DFT results

1. Ga1 Pd1 Zr2(110) slab [P4/mmm, tetragonal], d_slab = 6.4 Å: PBEsol γ_surf 1.70 J/m²
2. Mg3 O8 Zn5 [R3m, rhombohedral], V_O^× defect (site 3 of 8), 48-atom cell, μ_i = μ_i(pure element): MACE-MPA-0 (machine-learned potential) defect formation energy 6.67 eV
3. TaNb3Co4 [Pm]: HSE06 computed band gap E_g 0.00 eV
4. Hf1 Si1 Ta1(100) slab [P4/nmm, tetragonal], d_slab = 9.5 Å: HISS computed band gap E_g 0.00 eV
5. As4 Ga4 S1 Zn1(11-20) slab [R3m, rhombohedral], d_slab = 4.0 Å: mBEEF ionization potential 5.69 eV
6. Pt7 Rh4 Ru1 [P-3m1, trigonal], Pd_Rh defect (site 1 of 2), Pd doping level: 6.25%: r2SCAN cell parameter a 2.749 Å, cell parameter along the c axis 26.87 Å, mean dopant–neighbour distance over the 12 closest atoms 2.756 Å, volume change per atom 0.187 %
7. Co1 Ir8 Rh2(001) slab [C2/m, monoclinic], d_slab = 11.6 Å: r2SCAN+rVV10 γ_surf 3.48 J/m²
8. As2 Fe1 Nb6 [P-62m, hexagonal]: HSE06 computed band gap E_g 0.00 eV
9. Al2 As4 B1 Ga1 [Pmm2, orthorhombic], B_Ga^× defect, 64 atoms/cell: HSE06 computed largest spacing between adjacent energy levels near the Fermi level 1.413 eV, computed electronic gap between occupied and empty levels 1.413 eV
10. Cd1 O6 Sb2 [P-31m, trigonal], V_Sb^× defect, 27 atoms/cell: PBEsol computed largest spacing between adjacent energy levels near the Fermi level 0.648 eV, computed electronic gap between occupied and empty levels 0.000 eV [measured: undoped Cd1 O6 Sb2 (P-31m): band gap 3.48 eV (powder, diffuse reflectance)]
11. Cd5 S4 Te2 Zn1 [P3m1, trigonal], Br_Te defect (site 2 of 2), 1-in-8 replacement: optB88-vdW computed electronic gap between occupied and empty levels 0.000 eV
12. Al2 Ca1 Zn2, thin (100)-oriented layer, ca. 8 Å thick, outermost aluminum exchanged for gallium: r2SCAN (remark: doubtful) DOS within ~0.2 eV of E_F 0.406 states/eV per atom